* rhombohedral SnHfO4 (R-3m, rhombohedral): DFT-PBEsol volume 11.0 Å³/atom
* tetragonal NiCoSi4 (P4/mmm, tetragonal), -1.5% uniaxial strain along [001]: AM05 density of states within about 0.2 eV of the Fermi level 0.172 states/eV per atom, energy relative to the unstrained cell 1.530 meV/atom, uniaxial stress, positive in tension -2.475 GPa
* tetragonal ZrHfO4 (P-4m2, tetragonal): DFT-PBEsol computed smallest direct gap 4.322 eV
* tetragonal ZrSiO4 (P4/nbm, tetragonal): DFT-HSE06 computed band gap 5.25 eV [measured: ZrSiO4 (body-centred tetragonal, I41/amd): band gap = 6.5 eV (approximate experimental value)]
* FePtAuNi (Pmmm), on the lattice of FePtPdNi: DFT-r2SCAN computed band gap 0.00 eV
* monoclinic Nb8AsP7 (C2, monoclinic): DFT-PBEsol (remark: doubtful: it includes the strain energy of another functional's geometry) formation energy -1.03 eV/atom
* tetragonal Al2CuNi (P4/mmm, tetragonal), -3% biaxial strain in the (110) plane: DFT-PBE strain normal to the (110) plane 2.093 %
* La2YAlO6 (Amm2): DFT-r2SCAN computed band gap 3.33 eV
* tetragonal Al4Ni3Pt (P4/mmm, tetragonal), +2.4% biaxial strain in the (001) plane: DFT-r2SCAN density of states at the Fermi level 0.382 states/eV per atom
* rhombohedral Al5B2As7 (R3m, rhombohedral): DFT-PBEsol electron effective mass 0.10 m_e
* monoclinic HfY2GeO7 (Cm, monoclinic), at 5 GPa: DFT-PBE volume 12.3 Å³/atom
* HfVS2Se2, two-dimensional crystal: DFT-PBE lattice constant b 6.102 Å, mean distance to the nearest neighbour 2.483 Å, height between the outermost atoms 3.317 Å, shortest distance from V to its first shell of neighbours 2.412 Å
* monoclinic HfCrAgS4 (P2/m, monoclinic), +1.6% uniaxial strain along [100]: HSE03 largest spin moment on one atom 3.057 μB
* cubic AlGaAu (F-43m, cubic), +3% biaxial strain in the (001) plane: WC volume 19.0 Å³/atom
* LaScO3 (P3m1): SevenNet-0 (machine-learned potential) volume 14.3 Å³/atom [measured: LaScO3 (Pnma): volume = 13.31 Å³/atom (diffraction)]
* tetragonal PbBaO2 (P4/mmm, tetragonal): HSE06@PBE computed smallest direct gap 1.407 eV
* orthorhombic NiCo3Si8 (Cmmm, orthorhombic): LDA (VWN) density of states within about 0.4 eV of the Fermi level 0.259 states/eV per atom
* hexagonal Li2La (P6/mmm, hexagonal): PET-MAD-S 1.6 (machine-learned potential) lowest optical phonon at the zone centre (negative if imaginary) 119.7 cm⁻¹
* monoclinic Ni3PtGeSi3 (Pm, monoclinic), -1% uniaxial strain along [100]: DFT-r2SCAN density of states within about 0.2 eV of the Fermi level 0.278 states/eV per atom, energy relative to the unstrained cell 0.850 meV/atom, uniaxial stress, positive in tension -2.063 GPa
* rhombohedral Li2SbNbO6 (R3, rhombohedral): DFT (LDA) electron effective mass 0.81 m_e
* W3GeSi5 (Fmm2): DFT-PBE lattice constant a 4.597 Å, lattice constant b 13.79 Å, lattice constant c 7.934 Å, density 10.10 g/cm³, mean distance to the nearest neighbour 2.611 Å
* CaMnSi (P4/nmm): DFT-r2SCAN (remark: doubtful: it includes the strain energy of another functional's geometry) formation energy -0.35 eV/atom
* BaNCTeCl (P21/m), +2.4% biaxial strain in the (100) plane: DFT-PBE electron effective mass 1.78 m_e
* monoclinic Ga2In2P3As (Cm, monoclinic), on the lattice of In2Ga2P3Sb: DFT-PBEsol lowest optical phonon at the zone centre (negative if imaginary) 54.24 cm⁻¹
* tetragonal BiNaO2 (P4mm, tetragonal): PBE+D3(BJ) volume 15.2 Å³/atom [measured: BiNaO2 (C2/c): volume = 15.60 Å³/atom (diffraction)]
* hexagonal Ru6ThLaB4 (P6/mmm, hexagonal), -1% biaxial strain in the (10-10) plane: DFT-r2SCAN lattice constant c 6.048 Å, density 10.56 g/cm³, mean distance to the nearest neighbour 2.335 Å, shortest distance from Ru to its first shell of neighbours 2.196 Å, longest distance from Ru to its first shell of neighbours 2.206 Å, strain normal to the (10-10) plane 0.849 %
* tetragonal IrTiSr2O6 (P4/mcc, tetragonal): DFT-r2SCAN (remark: doubtful: the average over energy may be far from the value at the Fermi level itself, and can even change the other way) density of states within about 0.4 eV of the Fermi level 0.306 states/eV per atom
* SbVAs2I2 (P-6m2): PBE+D3(BJ) volume 26.8 Å³/atom
* In2PAs (P3m1): DFT-PBE (remark: without LO-TO splitting) highest zone-center phonon 288 cm-1
* As2S3, two-dimensional crystal, +1% uniaxial strain in its plane, at right angles to a shortest lattice vector: SCAN ionization potential 6.01 eV
* lautite (CuAsS), +2.25% biaxial strain in the (001) plane, other dimensions held: DFT-PBEsol density of states within about 0.4 eV of the Fermi level 0.115 states/eV per atom, energy relative to the unstrained cell 9.285 meV/atom, mean in-plane stress, positive in tension 3.487 GPa
* hexagonal FeMnAs (P-62m, hexagonal), +3% biaxial strain in the (10-10) plane: PET-OMat-S (machine-learned potential) volume 13.5 Å³/atom [measured: unstrained FeMnAs (P-62m): volume = 13.38 Å³/atom (diffraction)]